* Sc2B3N5 (Imm2): r2SCAN density 2.65 g/cc, E_compound − E_competing phases 288 meV per atom, E_coh 6.47 eV atom⁻¹
* NaSi2N3 (Cmc21): GW (G0W0@r2SCAN) calculated E_gap 6.58 eV
* copper niobate (Pbcn): r2SCAN+U density 5.63 g/cc, E_compound − E_competing phases -3 meV per atom [experiment: CuNb2O6 (phase not stated): density = 5.6 g/cm³]
* SiAs9 (C2/m), start: HSE06: derived from G0W0@HSE06 band gap increase from HSE06 to G0W0 0.53 eV
* orthorhombic bismuth selenide: r2SCAN+D4 E_form -0.43 eV atom⁻¹ [experiment: Bi2Se3 (R-3m): formation enthalpy = -140.2 kJ/mol (298 K)]
* La2PtBiSb (P-6m2): r2SCAN+D4 mean atomic volume 30.1 Å³ per atom
* rubidium hexafluorogermanate (Cc): r2SCAN mean atomic volume 18.9 Å³ per atom [experiment: Rb2GeF6 (P63mc): volume = 16.35 Å³/atom (diffraction)]
* Pt4Ge (Cmcm): r2SCAN mean atomic volume 15.7 Å³ per atom
* GaNbSbO5 (P-1): r2SCAN+rVV10 density 5.98 g/cc, E_compound − E_competing phases 90 meV per atom, E_coh 5.54 eV atom⁻¹
* RhInSb2 (P63/mmc): r2SCAN+rVV10 density 8.08 g/cc, E_compound − E_competing phases 255 meV per atom, E_coh 3.68 eV atom⁻¹, total DOS at the Fermi energy 0.43 per eV per atom
* beryllium silicon nitride (Cm): r2SCAN magnetization M 0.00 μB/atom
* Sn3SiO5 (C2): r2SCAN+rVV10 density 5.48 g/cc, E_compound − E_competing phases 44 meV per atom, E_coh 5.22 eV atom⁻¹
* ordered Ba0.75Sr0.25CaSi (Pm): HSE06 calculated E_gap 0.69 eV
* MgRu2O6 (P42/mnm), (100) surface: r2SCAN surface energy per unit area 1.25 J m-2
* Hf2B (C2/m), compare: mixture: BEEF-vdW energy of formation ΔEf at the BEEF-vdW level -0.473 eV atom⁻¹, standard deviation σ_BEEF of the formation energy E_f 0.063 eV atom⁻¹, spread in the energy relative to the mixture of competing phases 14 meV per atom, fraction of the ensemble in which it is lower in energy than the mixture of competing phases 1 %
* marcasite ruthenium diphosphide: r2SCAN+rVV10 mean atomic volume 14.5 Å³ per atom [experiment: volume = 14.42 Å³/atom (diffraction)]
* Cu9Si12CO32F6 (P-1): r2SCAN+U+rVV10 (remark: the magnetic order is undecided) largest atomic magnetic moment 0.76 μ_B, magnetization 0.15 T, ferromagnetic stabilization energy relative to the lowest competing magnetic order 0.0 meV per magnetic atom
* FeOsO4 (Cmmm): r2SCAN density 8.13 g/cc, E_compound − E_competing phases 12 meV per atom, E_coh 5.38 eV atom⁻¹
* Ga2V3S6 (P-3): r2SCAN+rVV10 density 4.30 g/cc, E_compound − E_competing phases 174 meV per atom, E_coh 4.52 eV atom⁻¹
* TiCo5Bi (P3): r2SCAN E_form -0.05 eV atom⁻¹
* Ni2TeO6 (P312): r2SCAN largest atomic magnetic moment 1.60 μ_B, magnetization 0.00 T, ferromagnetic stabilization energy relative to the lowest competing magnetic order -7 meV per magnetic atom
* cubic BAs (F-43m): r2SCAN+rVV10 mean atomic volume 13.6 Å³ per atom [experiment: volume = 13.63 Å³/atom (diffraction)]
* K36CrAg17Sb18 (P-1): r2SCAN E_form -0.49 eV atom⁻¹
* CoSiTe4 (P-3m1): r2SCAN+rVV10 E_form -0.06 eV atom⁻¹